Be3Zn3SeTe5 in P3m1, No. 156; DFT-PBEsol; electron band mass 0.18 m_e
sodium niobium sulfide (NaNbS2) in P-6m2, No. 187; DFT-r2SCAN; atomic volume 18.0 A^3/atom [experiment: NaNbS2 (P63/mmc): volume = 17.81 Å³/atom (diffraction)]
V5MnFe4 in P4/mmm, +3% biaxial strain in the (001) plane; DFT-PBEsol; net magnetization 0.29 μ_B/atom
ordered CuAl0.5Ga0.5Te2 in Pc, No. 7; DFT-PBEsol; atomic volume 26.8 A^3/atom